{"formula": "Ta-Pd compound Ta₄Pd", "sg": "I4/mmm", "xc": "PET-MAD-S 1.6 (machine-learned potential)", "volume [Å3/atom]": 17}
{"formula": "MgAuZn2", "sg": "I-4m2", "xc": "PET-OMat-S (machine-learned potential)", "K0 [GPa]": 79}
{"formula": "strontium indium tantalum oxide Sr₂InTaO₆", "sg": "C2/m", "xc": "PET-OMAD-S (machine-learned potential)", "volume [Å3/atom]": 13, "experiment": "volume = 13.61 Å³/atom (diffraction)"}
{"formula": "Ni-Cu-Zn-Al compound NiCuZnAl", "sg": "P4mm", "xc": "DFT-HSE06", "calculated electronic band gap [eV]": 0.0}
{"formula": "K₄Rb₄Se₃S", "sg": "Pm", "xc": "DFT-PBEsol", "K0 [GPa]": 18}
{"formula": "ZnBaAsI", "sg": "R3̄m", "xc": "PBEsol+D3(BJ)", "volume [Å3/atom]": 29}
{"formula": "thallium yttrium telluride TlYTe₂", "sg": "R3m", "case": "on the lattice of TlBiTe2", "xc": "r2SCAN+rVV10", "calculated direct band gap [eV]": 1.874}
{"formula": "cesium thallium lead chloride CsTlPb₂Cl₆", "sg": "R3", "xc": "DFT-r2SCAN", "me* [m0]": 1.01}
{"formula": "Hf-Ti-Zr-Ag compound Hf₂TiZr₆Ag₃", "sg": "Cmmm", "case": "+3% biaxial strain in the (001) plane", "xc": "SevenNet-l3i5 (machine-learned potential)", "min. optical phonon freq. at Γ (imag. as negative) [cm-1]": 59.52}
{"formula": "Ca-Mg-Ag compound CaMgAg", "sg": "I4mm", "xc": "DFT-PBEsol", "(ρλ)_ab [10⁻¹⁶ Ω m²]": 13.73, "ρ0λ along c [10⁻¹⁶ Ω m²]": 13.76, "Poisson's ratio (Voigt–Reuss–Hill average)": 0.285, "vL (polycrystal) [km/s]": 4.108, "polycrystalline shear wave velocity [km/s]": 2.252, "Debye temperature ΘD from the average sound velocity [K]": 260.4}
{"formula": "copper indium zirconium selenide CuInZrSe₃", "sg": "P2₁/m", "xc": "SCAN+rVV10", "directional harmonic mean hole mass ⟨1/mh*⟩⁻¹ [m0]": 0.403}
{"formula": "strontium iridium germanide SrIr₂Ge₂", "sg": "I4/mmm", "xc": "DFT-r2SCAN", "basal-plane resistivity due to electron-phonon scattering at 300 K [μΩ·cm]": 24.65, "ρph(300 K) along c [μΩ·cm]": 11.57, "electron-phonon coupling parameter": 0.235, "electronic mean free path ℓ at 300 K [nm]": 12.98}